Computed values

rock-salt LiI
functional: DFT (LDA)
ion-clamped dielectric constant: 4.48
experiment: electronic permittivity 3.8 (tabulated)

orthorhombic Sb2Se3 (Pnma)
functional: DFT-r2SCAN
ion-clamped dielectric constant: 13.0
experiment: electronic permittivity 13.7 (Sb2S3 type, single crystal, in the basal plane, 300 K, infrared reflectivity)

rutile TiO2 (P4_2/mnm)
functional: DFT (LDA)
ion-clamped dielectric constant: 7.93
experiment: electronic permittivity 7 (rutile, single crystal, direction not clearly stated)

fluorite-type SrCl2 (Fm-3m), on the r2SCAN+rVV10 structure
functional: r2SCAN+rVV10 with independent particles and HSE06's gap
ion-clamped dielectric constant: 2.87
experiment: electronic permittivity 2.86 (Lorentz-oscillator analysis of infrared reflectivity)

zinc-blende AgI, after r2SCAN+rVV10 structural relaxation
functional: DFT-PBEsol
remark: on the structure from r²SCAN+rVV10
ion-clamped dielectric constant: 5.47
experiment: electronic permittivity 4.9 (zincblende)

hedenbergite (CaFeSi2O6)
functional: HSE06+D3
ion-clamped dielectric constant: 3.03

chalcopyrite AgGaTe2, after r2SCAN+rVV10 structural relaxation
functional: r2SCAN+rVV10 with independent particles and G0W0's gap
ion-clamped dielectric constant: 8.90
experiment: electronic permittivity 11.86 (chalcopyrite, in the basal plane)

corundum-type Mg4Ta2O9 (P-3c1)
functional: revPBE
ion-clamped dielectric constant: 3.78

ZnAl2O4 spinel (Fd-3m)
functional: DFT-PBE
ion-clamped dielectric constant: 3.48

scheelite-type CaMoO4 (I4_1/a)
functional: DFT-HSE06
ion-clamped dielectric constant: 3.49

inverse perovskite LiBaF3, with r2SCAN cell and atomic positions
functional: DFT-PBEsol
remark: on the structure from r²SCAN
ion-clamped dielectric constant: 2.67

ZrSiO4 (I4_1/amd)
functional: BLYP
ion-clamped dielectric constant: 4.11
experiment: electronic permittivity 3.84 (zircon, at optical frequencies, approximate)

zincochromite (ZnCr2O4), structure optimized with r2SCAN+U
functional: DFT-HSE06
remark: on the structure from r²SCAN+U
ion-clamped dielectric constant: 4.38

Ag6Mo10O33 (P-1)
functional: HSEsol
remark: it relaxed far from the starting structure
ion-clamped dielectric constant: 4.25

Ba2ZnSi2O7 (C2/c)
functional: revPBE+D3
ion-clamped dielectric constant: 3.15

Ba(N3)2 (P2_1/m)
functional: DFT (LDA)
ion-clamped dielectric constant: 3.31